## BiIn2Pt4Ti4Sb (#82)
PBEsol results
calculated band gap: 0.7 eV

## Al2GaInN4 (#82), ε_biax = -1.5% in the (001) plane
MS0 results
calculated band gap: 2.5 eV

## B19 VPt (Pmma)
PBEsol+DMFT results
calculated band gap: 0.0 eV

## InPt2Mg (#123), cell parameters taken from MgNi2In
r²SCAN results
calculated band gap: 0.0 eV

## BiNa2KBr6 (#146), +1.6% (0001) biaxial strain, out-of-plane dimension fixed
HISS results
calculated band gap: 4.9 eV

## Cd2OSe (#43), cell parameters taken from Mn2OSe
HSE06 results
calculated band gap: 1.3 eV

## WTe3Se8 (#166), 4 GPa
r2SCAN+SOC results
calculated band gap: 0.0 eV

## IrMoV2 (#225)
r²SCAN results
calculated band gap: 0.0 eV

## Al2Mg2S2Se3 (#164)
HSE06+D3 results
calculated band gap: 2.4 eV

## Sn2TeS6 (#162)
PBEsol+D3(BJ) results
calculated band gap: 0.3 eV

## NaGaSTe (Cc), on the lattice of AgGaSTe
HSE06 results
calculated band gap: 2.9 eV

## NaCsSe (#187)
DD-RSH-CAM results
calculated band gap: 3.4 eV

## La6Sb3Se2S (#12), +3% strain along the [010] axis, no transverse cell relaxation
r²SCAN results
calculated band gap: 0.0 eV

## gallium orthoniobate (#12), ε_biax = +1.5% in the (010) plane
r2SCAN+rVV10 results
calculated band gap: 4.0 eV

## Nb3LiNa2O6 (#8)
PBEsol results
calculated band gap: 1.5 eV

## BeZnTe2 (P3m1)
HSE06 results
calculated band gap: 2.6 eV

## BaYSe2F (P4/mmm)
HISS results
calculated band gap: 2.7 eV

## CsScTe2 (Ama2)
HSE06 results
calculated band gap: 2.3 eV

## AlClBr2 (P1)
HSE06+D3(BJ) results
calculated band gap: 5.1 eV

## CuRb2Br3Cl (#38), cell parameters taken from Rb2AgBr3Cl
HSE06 results
calculated band gap: 2.0 eV

## ordered Mg0.4Zn0.6Se (#160), cell parameters taken from Mg2Zn3S5
HSE06 results
calculated band gap: 3.3 eV

## barium zirconium oxide (#140), ε_biax = +3% in the (001) plane
HSE06 results
calculated band gap: 4.5 eV
lab value: unstrained BaZrO3 (Pm-3m): band gap = 4.97 eV (powder, 295 K, diffuse reflectance)

## Zn3HgS3Se (#160)
HSE06 results
calculated band gap: 2.1 eV

## GeTiO4 (#9), ε_biax = +1% in the (100) plane
GW (G0W0@r2SCAN) results
remark: doubtful: the step to a band edge, which was taken from another method's bands, may not hold here
calculated band gap: 7.0 eV

## 3R-MoTe2 (R3m), -1.5% biaxial strain in the (0001) plane
B3LYP results
calculated band gap: 1.8 eV
lab value: unstrained MoTe2 (2H): band gap = 1.0 eV (bulk, approximate value)

## CdCu2Cl4 (#111), cell parameters taken from Cu2ZnCl4
MS-B86bl results
calculated band gap: 1.1 eV

## AlGaTe2Se (#36)
r2SCAN+D3(BJ) results
calculated band gap: 1.0 eV

## NiSiP (#216)
r²SCAN results
calculated band gap: 0.0 eV

## Ruddlesden-Popper Zn2K3F7, ε_biax = +1.6% in the (100) plane
r2SCAN50 results
calculated band gap: 10.7 eV

## PtZrS3Te (#156), ε_biax = +0.5% in the (0001) plane
rVV10 results
remark: doubtful: the gap is so narrow that the bands may be crossed or inverted
calculated band gap: 0.1 eV

## KFrCl2 (#166)
r²SCAN results
calculated band gap: 5.1 eV

## AlGa3In3As7 (#160), cell parameters taken from In3Ga3AlP7
HSE06 results
calculated band gap: 1.3 eV